Computed values

Cr<sub>2</sub>NiB<sub>2</sub> in Immm, orthorhombic by DFT (r2SCAN) => mean atomic volume 8.7 Å^3/atom
Ta<sub>2</sub>CSeTe, 2D sheet, bilayer, parallel stacking, Te over Ta by r²SCAN+D3(BJ) => calculated E<sub>g</sub> 0.00 eV
Ba2Ca2SSeTe2 in Pm, #6, superlattice period 1 + 1 by PET-OMAD-S (machine-learned potential) => Debye characteristic temperature from elastic data 233.7 K
LaCmBr<sub>3</sub>Cl<sub>3</sub> in P-6, hexagonal, periodic 1/1 multilayer by hybrid DFT (HSE06) => magnetization M 0.88 Bohr magnetons per atom
IrRhSi2 in P21/m, 1 + 1 superlattice by DFT (r2SCAN) => mass per unit volume 10.48 g cm⁻³, mean nearest-neighbour distance 2.409 Å, lattice parameter a 5.558 Å, b-axis lattice constant 3.157 Å, cell parameter along the c axis 6.341 Å, β angle of the conventional unit cell 90.19 degrees
Ca<sub>2</sub>Ni<sub>3</sub>CuSi<sub>2</sub> in P3m1, trigonal by SevenNet-0 (machine-learned potential) => formation energy per atom -0.50 eV per atom
orthorhombic InVO<sub>4</sub> by B3LYP => calculated E<sub>g</sub> 4.93 eV
La<sub>2</sub>Co<sub>2</sub>NiPt in Pmma, orthorhombic, periodic 1/1 multilayer by DFT (r2SCAN) => DOS near E<sub>F</sub> (about ±0.4 eV) 0.794 states/eV per atom, spin polarization around the Fermi energy -23.73 %, maximum atom-resolved spin moment 1.425 Bohr magnetons
Sc6Ru4FeCo in Pmmm, 1 + 1 superlattice by hybrid DFT (HSE06) (remark: doubtful: it includes the strain energy of another functional's geometry) => formation energy per atom -0.55 eV per atom
Mg<sub>4</sub>Y<sub>6</sub>AlZn in P2/m, monoclinic, periodic 1/1 multilayer by DFT-PBEsol => DOS near E<sub>F</sub> (about ±0.4 eV) 0.927 states/eV per atom
Mn<sub>5</sub>Fe in Cmmm, orthorhombic by DFT (r2SCAN) (remark: doubtful: the run may have ended in a false, metastable or unconverged electronic or spin state) => magnetization M 1.30 Bohr magnetons per atom
NiO2, sheet, two layers, parallel, O over Ni by r²SCAN+D3(BJ) => interlayer binding energy E<sub>b</sub> of the two sheets 0.316 J m⁻²
Ti<sub>4</sub>WRu<sub>3</sub> in P4/mmm, tetragonal by DFT (r2SCAN) => DOS near E<sub>F</sub> (about ±0.4 eV) 0.506 states/eV per atom
tetragonal NbRu by RPA@r²SCAN => formation energy per atom -0.21 eV per atom
Bi<sub>4</sub>Te<sub>2</sub>S in R-3m, rhombohedral by r²SCAN+D3(BJ) => mean atomic volume 32.7 Å^3/atom
MoFe<sub>3</sub> in Cmcm, orthorhombic by EAM (force field) => mean atomic volume 12.6 Å^3/atom
Cu<sub>2</sub>O<sub>3</sub> in Fdd2, orthorhombic by evGW0@r²SCAN (remark: doubtful) => calculated E<sub>g</sub> 1.00 eV
Fe6RuIr in P-3m1, 2 + 2 superlattice by TM (remark: doubtful: it includes the strain energy of another functional's geometry) => formation energy per atom 0.11 eV per atom
Ti6SnPb in P-3, 3 + 3 superlattice by DFT-PBEsol => DOS near E<sub>F</sub> (about ±0.4 eV) 1.457 states/eV per atom
AgAu in P4/mmm, tetragonal, periodic 3/3 multilayer by PBEsol+D3 => DOS near E<sub>F</sub> (about ±0.4 eV) 0.284 states/eV per atom
ScCoB<sub>2</sub> in Amm2, orthorhombic by DFT-PBEsol => DOS near E<sub>F</sub> (about ±0.4 eV) 0.683 states/eV per atom, Hill shear modulus 72.66 GPa, Young's modulus E in the Hill approximation 187.1 GPa, ω<sub>max</sub>(Γ) of the simulation cell 969.8 cm⁻¹, ν<sub>H</sub> 0.288, longitudinal acoustic velocity (polycrystalline average) 7.207 km/s
HfTiGe4 in Amm2 by DFT (LDA) => DOS near E<sub>F</sub> (about ±0.4 eV) 0.367 states/eV per atom
Sc<sub>2</sub>TeSe in R3m, rhombohedral by PET-OMat-S (machine-learned potential) => formation energy per atom -1.39 eV per atom
LiIn<sub>2</sub>AsS<sub>2</sub> in I-4m2, tetragonal by hybrid DFT (HSE06) => optical transition energy (median) 5.708 eV
D022 NbPd<sub>3</sub> by DFT (r2SCAN) => lattice parameter a 3.900 Å, cell parameter along the c axis 8.029 Å, mass per unit volume 11.21 g cm⁻³, mean nearest-neighbour distance 2.758 Å, average distance from Pd to its 12 nearest neighbors 2.785 Å [observed: a = 3.87, c = 7.96 Å (diffraction)]
Cu<sub>2</sub>CdGeSe<sub>2</sub>S<sub>2</sub> in Fmm2, orthorhombic, periodic 1/1 multilayer by PBE0 => calculated E<sub>g</sub> 1.93 eV
TaTiSi in P4/nbm, tetragonal, periodic 2/2 multilayer by optB88-vdW => DOS near E<sub>F</sub> (about ±0.4 eV) 0.600 states/eV per atom
CdSbP in R3m by PET-OMat-S (machine-learned potential) => mean atomic volume 24.6 Å^3/atom
Ag<sub>4</sub>InGa in Amm2, orthorhombic, periodic 1/1 multilayer by MACE-MPA-0 (machine-learned potential) => Hill shear modulus 15.31 GPa, Young's modulus E in the Hill approximation 42.54 GPa, ω<sub>max</sub>(Γ) of the simulation cell 137.2 cm⁻¹, ν<sub>H</sub> 0.390, longitudinal acoustic velocity (polycrystalline average) 3.044 km/s, aggregate shear-wave velocity V<sub>S</sub> 1.295 km/s
Ga<sub>2</sub>SSe<sub>2</sub> in I4<sub>1</sub>md, tetragonal by hybrid DFT (HSE06) => absorption edge at α = 10 μm⁻¹ 3.918 eV, reflectance (589 nm) 16.54 %, n at 589 nm 2.371, optical extinction coefficient at a wavelength of 589 nm 0.000, n at 193 nm 2.685, optical extinction coefficient at a wavelength of 193 nm 1.644
Rh<sub>2</sub>Cu<sub>3</sub>Ni<sub>3</sub> in Pmmm, orthorhombic, periodic 1/1 multilayer by PBEsol+DMFT => long-time d-shell moment in the paramagnet (maximum over sites) 0.293 Bohr magnetons, maximum short-time (τ = 0) d-shell moment 1.191 Bohr magnetons, quasi-particle mass in units of the bare band mass 1.680
ZrTl<sub>6</sub> in Fm-3m, cubic by r²SCAN+rVV10+SOC => DOS near E<sub>F</sub> (about ±0.4 eV) 0.528 states/eV per atom